DFT results

With hybrid DFT (HSE06), we obtain for CdZnSi2As4 (P2221) a V/N of 22.8 Å^3/atom.
Calculations on CsBr2Cl (P4/mmm) with r²SCAN+rVV10 yield a V/N of 46.1 Å^3/atom.
Calculations on LiNiO2 (P21/c) with r²SCAN+U yield a V/N of 8.3 Å^3/atom.
Calculations on LiBiO2 (Ibam) with r²SCAN+D4 yield a V/N of 14.1 Å^3/atom. Experimentally, it has a volume of 14.51 Å³/atom (diffraction).
With r²SCAN+rVV10, we obtain for TlAgS (Pnma) a V/N of 22.2 Å^3/atom.
Calculations on W4SnB2 (I4/mcm) with DFT (r2SCAN) yield a V/N of 14.9 Å^3/atom.
With DFT (r2SCAN), we obtain for Li5H4F (R3m) a V/N of 9.8 Å^3/atom.
With r²SCAN+rVV10, we obtain for KGaH4 (I41/amd) a V/N of 14.3 Å^3/atom. As measured, KGaH4 (Pnma) has a volume of 15.26 Å³/atom (diffraction).
Calculations on Li3HS (P4/mbm) with r²SCAN+rVV10 yield a V/N of 10.9 Å^3/atom.
With DFT (r2SCAN), we obtain for C15 ScAl2 a V/N of 17.9 Å^3/atom.
Calculations on MgCu2Al (Fm-3m) with DFT-PBEsol yield a V/N of 13.7 Å^3/atom.
With r²SCAN+rVV10, we obtain for LiGeI3 (Imm2) a V/N of 32.1 Å^3/atom.